C6H8O2N2S (P-1): theory against experiment

Volume. Calculations give 9.48 Å³/atom with r2SCAN+rVV10. In the lab it is 10.24 Å³/atom (295 K, diffraction).